DFT results

tetragonal CaFeNiAs$_{2}$ (#119) was studied in PET-OMat-S (machine-learned potential) (remark: not the ground state), where its B$_{0}$ equals 71 GPa.
Hf at the Zn position ($\mathrm{Hf_{Zn}}$) in chalcopyrite zinc silicon diphosphide (#122) (1 of 8 replaced) was studied in BEEF-vdW (remark: doubtful), where its net magnetic moment of the simulation cell (spin only) equals 1.927 μB.
monoclinic TiSi$_{2}$O$_{6}$ (#9) was studied in r²SCAN (remark: doubtful: it includes the strain energy of another functional's geometry), where its ΔH$_{f}$ equals -3.09 eV atom⁻¹.
A neutral Mn vacancy ($\mathrm{V_{Mn}}$) (next to 4 Ir and 4 Mn) in cubic Mn$_{2}$IrAl (#216) (32-atom simulation cell) was studied in r2SCAN+rVV10, where its density of states within about 0.4 eV of the Fermi energy equals 0.330 states/eV per atom, its degree of spin polarisation around E$_{F}$ equals 22.71 %, its net magnetic moment of the simulation cell (spin only) equals 57.43 μB and its largest atomic spin magnetic moment equals 3.926 μB.
monoclinic Ca$_{6}$PdAu$_{5}$ (#12) was studied in r²SCAN, where its density of states within about 0.4 eV of the Fermi energy equals 0.550 states/eV per atom.
Neutral O at an interstitial site ($\mathrm{O_{i}}$) in monoclinic TaNb$_{3}$Co$_{6}$Cu$_{2}$ (#8) (36-atom simulation cell) was studied in r²SCAN, where its greatest distance moved by any host atom equals 0.358 Å.
cubic Ta$_{3}$Nb$_{5}$ (#229) was studied in r²SCAN, where its ΔH$_{f}$ equals 0.00 eV atom⁻¹.
Within PBEsol, Ni3Ti-type ZrPd$_{3}$ is found to have a mean atomic volume of 15.6 Å³ per atom. In experiments on it, the volume is 15.74 Å³/atom (diffraction).